Calculated properties

When Co15 Fe2 La2 in R-3m is calculated with r2SCAN, the elastic shear modulus is 47 GPa and the modulus of elasticity is 127 GPa. We ran G0W0 from HSE06 with spin-orbit coupling on cubic GeTe in Fm-3m and found that its E_inv (G0W0, negative for inverted bands) is 0.24 eV and its class margin from G₀W₀ quasiparticle energies is 0.24 eV. When Bi6Fe2Ti3O18 in Cm is calculated with r2SCAN+U, the heat of formation is -2.03 eV/atom. When F5 Li2 Sb1 in Cm is calculated with r2SCAN, the ρ is 3.48 g/cm3, the decomposition energy ΔEd (compound minus competing phases) is 24 meV per atom and the cohesive energy of the solid is 4.07 eV/atom. We ran r2SCAN on the (310) face of Mn3 Pd7 in C2/m and found that its work function Φ is 4.45 eV. When Ba2MnTiO6 in R-3m is calculated with r2SCAN+U, the total magnetic moment per atom is 0.00 μB/atom. When U2AsN2 in P-3m1 is calculated with r2SCAN, the ρ is 11.07 g/cm3, the decomposition energy ΔEd (compound minus competing phases) is -70 meV per atom, the cohesive energy of the solid is 6.25 eV/atom and the Fermi-level density of states is 0.42 per eV per atom. We ran r2SCAN on the (211) face of CsCl-type CaHg and found that its work function Φ is 3.03 eV. We ran AFQMC on cohesion (with the RPA's size correction) on BaCa2MgSi2O8 in P-3 and found that its E_coh (AFQMC) is 6.055 eV/atom and its correlation fraction of the cohesive energy (E_coh^corr/E_coh) is 30 %. When gunningite (ZnSO4·H2O) is calculated with r2SCAN+rVV10, the total magnetic moment per atom is 0.00 μB/atom. When ordered Hg0.75Zn0.25S in P-43m is calculated with HSE06, the calculated VBM–CBM gap is 1.04 eV. We ran r2SCAN on Co6 Li1 Y12 in Im-3 (remark: the magnetic order is undecided) and found that its total magnetic moment per atom is 0.01 μB/atom. We ran PBEsol+DMFT at 600 K, paramagnetic on Ruddlesden-Popper BaLa2Fe2O7 (double counting: following, bands: pbesol, kelvin: 600) and found that its DMFT spectral gap in the paramagnetic state is 1.7 eV, its largest PM-state long-lived site magnetic moment along one axis calculated with DMFT is 4.64 Bohr magnetons and its largest equal-time local moment along one axis in DMFT is 4.672 Bohr magnetons. When Ac1 Fe1 O3 in Pm-3m is calculated with HSE06 fit to orders, Monte Carlo (remark: classical, and 962 K with the quantum factor), the T_N (HSE06, fit to magnetic configurations) is 687 K. As measured, AgGaO2 (R-3m) has a bulk modulus of 169 GPa (3-layer polytype, powder, synchrotron XRD to 9.7 GPa). We ran r2SCAN on delafossite AgGaO2 in R-3m and found that its bulk modulus B is 160 GPa. When Cl3 K2 Na1 in P-3m1 is calculated with r2SCAN, the ρ is 2.06 g/cm3, the decomposition energy ΔEd (compound minus competing phases) is 17 meV per atom and the cohesive energy of the solid is 3.29 eV/atom. We ran r2SCAN on SrAu2 in Imma and found that its heat of formation is -0.79 eV/atom. When the (20-25) face of N2 Nb3 in R-3c is calculated with r2SCAN, the specific surface energy is 2.65 J m⁻². We ran r2SCAN on ordered Ba0.5Ca0.5ZnGe in P-3m1 (spin-paired calculation) and found that its mean atomic volume is 24.4 Å3/atom. We ran r2SCAN on NaTl3F6 in Fm-3m and found that its bulk modulus B is 42 GPa. We ran HSE06 on Ag1 Te1 Tl1 in Pnma and found that its HSE06 Young's modulus is 32 GPa, its elastic shear modulus is 12 GPa, its HSE06 bulk modulus is 35 GPa and its polycrystalline Poisson's ratio is 0.348. We ran r2SCAN on the (211) surface of B2 NiAl in Pm-3m (no spin) and found that its specific surface energy is 2.07 J m⁻². When Pb8Te in I4/mmm is calculated with HSE06, the calculated VBM–CBM gap is 0.00 eV. When Sb1 Sc4 Te3 in I4/mmm is calculated with r2SCAN, the elastic shear modulus is 36 GPa and the modulus of elasticity is 91 GPa. We ran r2SCAN on Al2 Ca1 S4 in Fddd and found that its heat of formation is -1.64 eV/atom. We ran r2SCAN on TiMo7 in Im-3m and found that its total magnetic moment per atom is 0.00 μB/atom. We ran r2SCAN+U on Cu2 O4 Zn1 in I4_1/amd and found that its bulk modulus B is 99 GPa. We ran r2SCAN on Al9 Fe2 in P2_1/c (remark: the magnetic order is undecided) and found that its total magnetic moment per atom is 0.08 μB/atom. We ran r2SCAN+rVV10 on C2H9P2O6N in P-1 and found that its heat of formation is -1.07 eV/atom. When the (210) face of Ge1 Rh1 Ta1 in Pnma is calculated with r2SCAN, the work function Φ is 4.63 eV. When Co2 Si1 Zn1 in P4/mmm is calculated with r2SCAN, the elastic shear modulus is 107 GPa and the modulus of elasticity is 273 GPa. We ran r2SCAN+U with independent particles and HSE06's gap, at long wavelengths on Mo1 O3 Y1 in Pnma (gap: HSE06, wavelength: 589, thickness: 500) and found that its static refractive index in the independent-particle approximation is 2.26 and its zero-frequency birefringence at the independent-particle level is 0.084.